| crystal | space group | system | theory | remark | result | experiment |
|---|---|---|---|---|---|---|
| Pb₂Na₃ | C2/m, no. 12 | shear strain of +1.5% between the [001] and [010] directions | PBE | doubtful | N(E) within ~0.2 eV of EF 0.295 states/eV per atom | - |
| AuBr | P4₂/ncm, no. 138 | -1.2% biaxial strain parallel to (001) | r2SCAN+D3(BJ) | - | ΔE vs. the undeformed cell 0.844 meV atom⁻¹; average in-plane stress (tensile positive) -0.396 GPa | - |
| ilmenite-type MnSnO₃ | - | - | PBEsol | - | mean atomic volume 12 Å³ per atom | volume 12.02 Å³/atom (diffraction) |
| Al₆CuPt₂ | I4/mmm, no. 139 | +1.5% biaxial strain parallel to (001) | MACE-MPA-0 (machine-learned potential) | without LO-TO splitting | highest-frequency Γ mode without LO–TO splitting 289 cm^-1 | - |
| Al₅C₃N | P6₃/mmc, no. 194 | - | MS2 | - | average electron effective mass 0.35 mₑ | - |
| PdNi3 | Cmmm | - | LAK | - | magnetic moment per atom 0.7 μ_B/atom | Ni0.75Pd0.25 (alloy, Fm-3m): saturation moment per atom 0.59 μB |
| Mg₂Sr | I4/mmm, no. 139 | - | PET-OMAD-S (machine-learned potential) | - | E − E(P63/mmc) 80.51 meV atom⁻¹ | - |
| GeAs₂Te₄ | I-4m2, no. 119 | under 2 GPa pressure | PBEsol | - | mean atomic volume 26 Å³ per atom | - |
| simple cubic Si | - | +2% (111) biaxial strain, out-of-plane dimension fixed | GFN1-xTB (tight binding) | - | N(E) within ~0.2 eV of EF 0.655 states/eV per atom; average Fermi velocity 7.899 10⁵ m/s; ΔE vs. the undeformed cell 12.20 meV atom⁻¹; average in-plane stress (tensile positive) 5.231 GPa | - |
| Ir₂Si₃ | P-3m1, no. 164 | - | SevenNet-l3i5 (machine-learned potential) | without LO-TO splitting | highest-frequency Γ mode without LO–TO splitting 325 cm^-1 | - |
| TiVWGe6 | P2 | -2.4% uniaxial strain along [010] | MACE-MPA-0 (machine-learned potential) | - | mean atomic volume 15 Å³ per atom | - |
| FeLaS₃ | Pm-3m, no. 221 | - | PBEsol | - | mean atomic volume 18 Å³ per atom | - |
| Nb₂Ta₃Hf₂C₇ | I4mm, no. 107 | - | PBE | - | N(E) within ~0.4 eV of EF 0.290 states/eV per atom | - |
| SnSi4C5 | P3m1 | - | MACE-MPA-0 (machine-learned potential) | - | mean atomic volume 12 Å³ per atom | - |
| Al₃MgB₈ | Pmmm, no. 47 | +2.4% biaxial strain parallel to (001) | PBEsol | - | min. optical phonon freq. at Γ (imag. as negative) 199.7 cm^-1 | - |
| MoV₂NbO₆ | R3, no. 146 | - | PBEsol | doubtful | maximum site-projected spin moment 1.566 Bohr magnetons | - |